Calculated properties

TaNbO5 [Pm], -3% uniaxial strain along [001]
functional: MACE-MPA-0 (machine-learned potential)
remark: doubtful
energy relative to the unstrained cell: 5.454 meV/atom
uniaxial stress, positive in tension: -3.907 GPa

orthorhombic Sn2CGe [Pmn21, no. 31]
functional: PET-OMat-S (machine-learned potential)
volume: 22.3 Å³/atom

10H-SiC [P3m1, no. 156], +1.2% [1-100] uniaxial strain
functional: HSE06@PBE
calculated band gap: 2.86 eV
lab value: unstrained SiC (4H, P63mc): band gap 3.2 eV (scanning tunnelling spectroscopy)

hexagonal WMoS2Te2 [P-6m2, no. 187]
functional: DFT-LDA
remark: doubtful
shear modulus (Hill average): 27.40 GPa
Young's modulus (Hill average): 70.61 GPa
elastic constant C11: 144.3 GPa
elastic constant C12: 97.96 GPa
elastic constant C13: 13.82 GPa
elastic constant C33: 57.46 GPa

α-Li2O, biaxially strained by +0.8% in the (111) plane
functional: DFT (PBEsol)
remark: without LO-TO splitting
highest zone-center phonon: 534 cm-1
lab value: unstrained Li2O (antifluorite, Fm-3m): highest zone-centre phonon 520 cm⁻¹ (powder, Raman spectroscopy)

trigonal Mg4S3Te [P3m1, no. 156]
functional: MACE-MPA-0 (machine-learned potential)
volume: 25.9 Å³/atom

CrCl3, ultrathin sheet
functional: DFT (PBE)
electron affinity: 4.98 eV

orthorhombic InAlAsSb [Pmm2, no. 25]
functional: PET-OMat-S (machine-learned potential)
lowest optical phonon at the zone centre (negative if imaginary): 58.79 cm⁻¹

tetragonal GeSi5N8 [I-4, no. 82]
functional: PBE+D3
electron effective mass: 0.80 m_e

rhombohedral GeScSbTe4 [R3m, no. 160], biaxially strained by +1.6% in the (0001) plane
functional: rev-vdW-DF2
strain normal to the (0001) plane: -1.550 %

cubic BaPbNb2O6 [Fm-3m, no. 225]
functional: r2SCAN meta-GGA
volume: 13.6 Å³/atom

monoclinic MoSn2S6 [C2/m, no. 12], biaxially strained by -2.4% in the (001) plane
functional: DFT-LDA
remark: doubtful: the run may have ended in a false, metastable or unconverged electronic or spin state
magnetic moment: 0.05 μB/atom

rhombohedral Ni4AgCuSn2 [R-3m, no. 166]
functional: DFT-LDA
remark: doubtful: it includes the strain energy of another functional's geometry
formation energy: -0.08 eV/atom

monoclinic Pb3Ge8C [Pm, no. 6]
functional: DFT-LDA
density of states within about 0.4 eV of the Fermi level: 0.296 states/eV per atom

KTaO3 [Pm-3m], -1% biaxial strain in the (001) plane
functional: SevenNet-l3i5 (machine-learned potential)
remark: without LO-TO splitting
highest zone-center phonon: 541 cm-1
lab value: unstrained KTaO3 (cubic perovskite, Pm-3m): highest zone-centre phonon 838 cm⁻¹ (295 K, infrared reflectance)

cubic Mn3Zn2C [P4132, no. 213]
functional: DFT (PBE)
lattice constant a: 6.441 Å

orthorhombic Al2SbAs [Pmn21, no. 31]
functional: r2SCAN meta-GGA
lowest optical phonon at the zone centre (negative if imaginary): 64.46 cm⁻¹

hexagonal TiReGe [P-62m, no. 189], +2% [11-20] uniaxial strain
functional: SevenNet-0 (machine-learned potential)
energy relative to the unstrained cell: 1.751 meV/atom
uniaxial stress, positive in tension: 1.769 GPa

WVSe4, sheet, on the lattice of WMoSe4
functional: DFT (PBE)
density of states within about 0.2 eV of the Fermi level: 0.426 states/eV per atom
spin polarisation near the Fermi level: -17.13 %
largest spin moment on one atom: 0.619 μB

orthorhombic KTi2VF10 [Fdd2, no. 43]
functional: PBE+U
magnetic moment: 0.29 μB/atom

tetragonal CGeSi14 [P-42m, no. 111]
functional: DFT (PBE)
formation energy: 0.08 eV/atom

anatase TiO2, biaxially strained by -2% in the (100) plane
functional: HSEsol
calculated band gap: 3.56 eV
lab value: unstrained TiO2 (anatase, I41/amd): band gap 3.2 eV (bulk)

BaSb2O6 [P-31m]
functional: DFT (PBEsol)
density: 5.587 g/cm³
mean distance to the nearest neighbour: 2.085 Å
lattice constant a: 5.335 Å
lattice constant c: 5.750 Å
mean distance from the Ba site to its 6 nearest neighbours: 2.689 Å
lab value: a = 5.3, c = 5.75 Å (PbSb2O6 type)

hexagonal SrGa2 [P6/mmm, no. 191]
functional: r2SCAN meta-GGA
volume: 25.9 Å³/atom